PtTe2 (platinum ditelluride) (Pnnm) | optB88-vdW (remark: without LO-TO splitting) | maximum zone-center phonon frequency (no LO-TO splitting): 153 cm-1
Mg2Hg4Se5Te (P3m1) | PET-OMAD-S (machine-learned potential) | heat of formation: -0.50 eV atom⁻¹
Nb5Mo (Cmmm) | r2SCAN-L | electronic density of states near the Fermi level (within about 0.2 eV): 1.299 states/eV per atom
BaIr (P63/mmc) | r2SCAN meta-GGA (remark: doubtful: two programs disagree under PBEsol) | heat of formation: -0.32 eV atom⁻¹
Hf2OSe (R3m) | optB88-vdW | heat of formation: -1.66 eV atom⁻¹
NaTlZnS2 (C2/m) | PET-OMAD-S+D3(BJ) (machine-learned potential) | bulk modulus B: 38 GPa
fluorite-type cobalt disilicide (Fm-3m), under biaxial strain of -1% in the (111) plane | SCAN+rVV10 | atomic volume: 12.2 Å^3/atom; vs lab value: unstrained CoSi2 (Fm-3m): volume 12.87 Å³/atom (diffraction)
AlB2N2P (I-4m2), at p = 10 GPa | DFT (PBEsol) | atomic volume: 8.9 Å^3/atom
Cu2Ge3O8 (C2/m) | r2SCAN meta-GGA (remark: not the ground state; doubtful) | hole effective mass (harmonic mean over directions): 1.911 m_e
Fe6ZnSi (P4/mmm), on the lattice of Fe6SnSi | DFT (PBEsol) | nearest-neighbor distance averaged over all atoms: 2.466 Å | mean distance between the zinc site and the 14 closest atoms: 2.669 Å
Au3AlGa2O6 (C2/m) | r2SCAN meta-GGA | atomic volume: 11.8 Å^3/atom
PbCd3Te4 (Cm) | r2SCAN+rVV10 | atomic volume: 34.8 Å^3/atom
RuCuZn2 (Fm-3m) | r2SCAN meta-GGA | electron-phonon coupling parameter: 0.128 | mean free path of electrons at 300 K: 23.16 nm
Al6N5P (P31m), under biaxial strain of +2.4% in the (0001) plane | LAK | strain energy Es: 16.33 meV per atom | ⟨σ∥⟩ (tension positive): 8.953 GPa
Ta4Pt (R-3m) | DFT (PBEsol) (remark: without LO-TO splitting) | maximum zone-center phonon frequency (no LO-TO splitting): 187 cm-1
ZnTa2O6 (zinc tantalate) (C2/m) | MACE-MPA-0 (machine-learned potential) | Voigt–Reuss–Hill shear modulus: 37.14 GPa | modulus of elasticity (Hill average): 99.86 GPa | Poisson's ratio (Voigt–Reuss–Hill average): 0.344 | polycrystalline longitudinal sound velocity: 4.532 km s⁻¹ | speed of sound (shear waves, polycrystal): 2.208 km s⁻¹ | θD from the mean sound velocity: 316.8 K
Pd4Ga (Cmmm) | r2SCAN meta-GGA | mass per unit volume: 10.41 g/cm^3 | nearest-neighbor distance averaged over all atoms: 2.495 Å | unit cell dimension a: 3.997 Å | b: 10.09 Å | c: 3.919 Å | mean distance between the gallium site and the 8 closest atoms: 2.496 Å
NbZr5C6 (P-3m1) | r2SCAN meta-GGA | softest optical mode frequency at q = 0 (negative if unstable): 91.58 cm-1
Ti3Si4C7 (R3m) | BEEF-vdW | hole effective mass (harmonic mean over directions): 0.769 m_e | Voigt–Reuss–Hill shear modulus: 72.04 GPa | modulus of elasticity (Hill average): 190.9 GPa | C11: 352.5 GPa | C12: 101.1 GPa
Hf2TiRh (P4/mmm), in the Hf2ZrRh lattice | DFT-LDA (remark: doubtful) | average vF: 2.508 10⁵ m/s
YAgSi (P-62m) | OFR2 | atomic volume: 19.5 Å^3/atom
Mg2Cd3S4Se (Imm2), under biaxial strain of -0.75% in the (001) plane | DFT-LDA | computed energy gap: 1.40 eV
B1 strontium monoxide | r2SCAN meta-GGA | static dielectric constant: 17.0; vs lab value: static permittivity 13.3 (273 K, dielectric measurement at 2 MHz)
InBiS4 (P2/c) | HISS | atomic volume: 24.2 Å^3/atom
Ni3S (Cmcm), +4.5% biaxial strain parallel to (001), zero out-of-plane strain | PET-OMat-S (machine-learned potential) (remark: without LO-TO splitting) | maximum zone-center phonon frequency (no LO-TO splitting): 354 cm-1
GaAl2BSb4 (Pm) | TASK | CBM effective mass: 0.22 m_e
In4HfO8 (C2/m) | r2SCAN+D3(BJ) | heat of formation: -2.22 eV atom⁻¹
Rb2I2Br3Cl (R3m) | PET-MAD-S 1.6 (machine-learned potential) | heat of formation: -1.23 eV atom⁻¹
Ir2PdGa3 (P4/mmm), +4.5% shear strain between [100] and [001] | v2-sregTM | electronic density of states near the Fermi level (within about 0.2 eV): 0.233 states/eV per atom
Li2TeI3Br3 (Cm) | HSE06+D3 | maximum zone-centre vibrational frequency of the computational cell: 260.4 cm-1 | energy of mixing ΔE_mix (reference states: Li2TeI6 and Li2TeBr6, both in space group P-31m): 5.685 meV per atom
Y2BC3 (Imm2) | vdW-DF-cx (remark: doubtful: it includes the strain energy of another functional's geometry) | energy of mixing ΔE_mix (reference states: YB2 and YC2, both in space group P6/mmm): 175.4 meV per atom
Ge2SSe2Te (P3m1) | BEEF-vdW (remark: doubtful: it relaxed to a cell whose proportions differ from the given one's by over 8%) | atomic volume: 25.8 Å^3/atom